* Ti<sub>6</sub>Ga<sub>2</sub>C (titanium gallium carbide) (No. 225): DFT (r2SCAN) mean Bader charge (Ti) 0.94 e, mean Bader charge (Ga) -1.69 e, mean Bader charge (C) -2.26 e
* LaPS<sub>4</sub> (No. 11): r2SCAN+rVV10 hole density of states mass 4.9 m_e, effective density of valence states at 300 K 2.7e+20 per cm³, distance to the next valence band 0.04 eV
* Mg6AuSn (P4/mmm): DFT (r2SCAN) energy of formation -0.23 eV per atom
* Nb-Mn compound Nb<sub>3</sub>Mn (No. 63): DFT (r2SCAN) nearest neighbours (Nb–Mn) 2.78 Å, nearest neighbours (Nb–Nb) 2.78 Å
* BrI<sub>4</sub>Rb<sub>5</sub> (No. 139): r2SCAN shifted to the HSE06 gap+SOC onset of direct absorption at 1 per μm 4.65 eV, calculated onset above band gap 0.08 eV, onset of direct absorption at 10 per μm 5.63 eV, direct absorption at 589 nm 0.00 per μm, efficiency of an ideal solar cell 0.5 μm thick by direct absorption 0.0 %
* CaFeO<sub>3</sub> (calcium iron oxide) (No. 167): hybrid DFT (HSE06) sizes of the largest moments within atomic spheres (Fe) 3.51 μB [expt.: CaFeO3 (Pnma): ordered moment 3.5 μB (for Fe, the larger of two Fe moments, in a spiral model, at 15 K, by neutron diffraction, on a powder)]
* Cs<sub>6</sub>F<sub>5</sub>H (No. 12): r2SCAN+SOC valence spin splitting 0.00 meV, valence spin splitting coefficient α 0.00 eV Å, conduction spin splitting 0.00 meV, conduction spin splitting coefficient α 0.00 eV Å
* MgRuO<sub>4</sub> (magnesium ruthenium oxide) (No. 13), 99Ru Mössbauer spectrum: DFT (r2SCAN) isomer shift against Ru metal (Ru) 0.31 mm/s, quadrupole coupling (Ru) -0.85 mm/s, field gradient Vzz (Ru) -10.9 ×10²¹ V/m², field gradient's asymmetry (Ru) 0.89
* Na<sub>2</sub>CdNiCl<sub>6</sub> (sodium cadmium nickel chloride) (No. 146): r2SCAN+U energy above hull 49 meV/atom, density 3.16 g/cm³
* Nb-Ru-Pd compound Nb<sub>5</sub>Ru<sub>6</sub>Pd (No. 71): DFT (r2SCAN) absorption of a small sphere in water (400 to 700 nm) 6.5 μm²/μm³, absorption of a small sphere in water (700 to 1350 nm) 2.7 μm²/μm³
* LaMg4In2 (P42/mnm): DFT (r2SCAN) electrons per atom (filled shells, In 5p) 3.4, band centre from the Fermi level (filled shells, In 5p) -1.95 eV
* CrLa<sub>2</sub>O<sub>7</sub>Sb (No. 74): r2SCAN+U electron mass (along c) 0.69 m_e, electron mass (along b) 0.71 m_e, electron mass (along a) 1.4 m_e
* chalcopyrite MgSb<sub>2</sub>Sn: r2SCAN+rVV10 electron mass (in the ab plane) 0.11 m_e, electron mass (along c) 0.10 m_e
* Sc-Pd-Zn compound ScPdZn (No. 63): DFT (r2SCAN) permittivity at 633 nm (ε1) -5.7, permittivity at 633 nm (ε2) 11
* Bi<sub>2</sub>CaO<sub>6</sub>Te (No. 146): DFT (r2SCAN) mean electron mass 1.00 electron masses
* AgRh<sub>5</sub>Se<sub>8</sub> (silver rhodium selenide) (No. 216): DFT (r2SCAN) hydrostatic bulk modulus 95.1 GPa
* CrWN<sub>2</sub> (chromium tungsten nitride) (No. 38): DFT (r2SCAN) sizes of spin moments (with spin-orbit coupling, Cr) 2.84 μB
* Lu-Ni-Ga compound LuNiGa<sub>2</sub> (No. 63): DFT (r2SCAN) electrons per atom (filled shells, Lu 5d) 2.3, band centre from the Fermi level (filled shells, Lu 5d) -2.81 eV, electrons per atom (filled shells, Lu 4f) 14, band centre from the Fermi level (filled shells, Lu 4f) -4.77 eV, electrons per atom (filled shells, Ni 3d) 8.8, band centre from the Fermi level (filled shells, Ni 3d) -2.03 eV
* Ca<sub>2</sub>As (calcium arsenide) (No. 225): r2SCAN+rVV10 interband ε2 (3 eV) 3.6, interband ε2 (5 eV) 5.4
* Cu2GeTeS2 (Imm2): DFT (r2SCAN) electrons per atom (filled shells, Cu 3d) 9.7, band centre from the valence band top (filled shells, Cu 3d) -2.35 eV, electrons per atom (filled shells, Ge 4s) 1.4, band centre from the valence band top (filled shells, Ge 4s) -10.48 eV, electrons per atom (filled shells, Ge 4p) 2.3, electrons per atom (filled shells, Te 5s) 1.8
* AgInGa2Br8 (P-3): r2SCAN+rVV10 shifted to the HSE06 gap refractive index at long wavelengths 1.98, electronic permittivity 3.93, refractive index at 589 nm 2.04, birefringence at long wavelengths 0.010, birefringence at 589 nm 0.013, Abbe number 23
* KOsBr6 (R-3m), 189Os Mössbauer spectrum: r2SCAN+rVV10 isomer shift against a source of ¹⁸⁹Ir (Os) 0.34 mm/s
* V-Co-Ga compound VCo<sub>2</sub>Ga<sub>3</sub> (No. 123): DFT (r2SCAN) electrons per atom (filled shells, V 3d) 4.0, band centre from the Fermi level (filled shells, V 3d) -1.67 eV, electrons per atom (filled shells, Co 3d) 8.0, band centre from the Fermi level (filled shells, Co 3d) -1.76 eV, electrons per atom (filled shells, Ga 4s) 1.0, band centre from the Fermi level (filled shells, Ga 4s) -7.55 eV
* BaPdCm<sub>2</sub>O<sub>5</sub> (No. 127): r2SCAN shifted to the HSE06 gap refractive index at 589 nm (across c) 2.30, refractive index at 589 nm (along c) 2.38
* FI<sub>2</sub>U (No. 160): r2SCAN+rVV10 energy of formation -2.20 eV per atom
* Sc6RuP2 (P-62m): DFT (r2SCAN) Curie Weiss temperature 221 K
* PbYbF<sub>6</sub> (lead ytterbium fluoride) (No. 12): DFT (r2SCAN) hole mass (along b) 3.7 m_e, hole mass (at 13° from the normal to the ab plane) 13 m_e, hole mass (at 13° from a) 16 m_e
* KLaS<sub>4</sub>Si (No. 11): r2SCAN+rVV10 mean Bader charge (K) 0.85 e, mean Bader charge (La) 1.95 e, mean Bader charge (Si) 2.71 e, mean Bader charge (S) -1.38 e
* La-Mg-Ag-In compound LaMg<sub>2</sub>Ag<sub>2</sub>In<sub>2</sub> (No. 166): DFT (r2SCAN) elastic constant (C11) 115 GPa, elastic constant (C12) 41.3 GPa, elastic constant (C13) 32.4 GPa, elastic constant (C33) 85.3 GPa, elastic constant (C44) 25.2 GPa, elastic constant (C14) 20.1 GPa
* Na<sub>4</sub>LiCuF<sub>8</sub> (sodium lithium copper fluoride) (No. 65): r2SCAN shifted to the HSE06 gap onset of direct absorption at 1 per μm 4.32 eV, calculated onset above band gap 0.24 eV, onset of direct absorption at 10 per μm 5.13 eV, direct absorption at 589 nm 0.00 per μm, efficiency of an ideal solar cell 0.5 μm thick by direct absorption 0.0 %
* Fe-Ir compound Fe<sub>15</sub>Ir (No. 221): DFT (r2SCAN) energy of formation -0.05 eV per atom
* In<sub>7</sub>Cr<sub>9</sub>S<sub>24</sub> (indium chromium sulfide) (No. 8): DFT (r2SCAN) elastic constant (C44) 26.6 GPa, elastic constant (C55) 28.9 GPa, elastic constant (C66) 34.7 GPa, elastic constant (C15) -10.7 GPa, elastic constant (C25) 9.6 GPa, elastic constant (C35) -2.0 GPa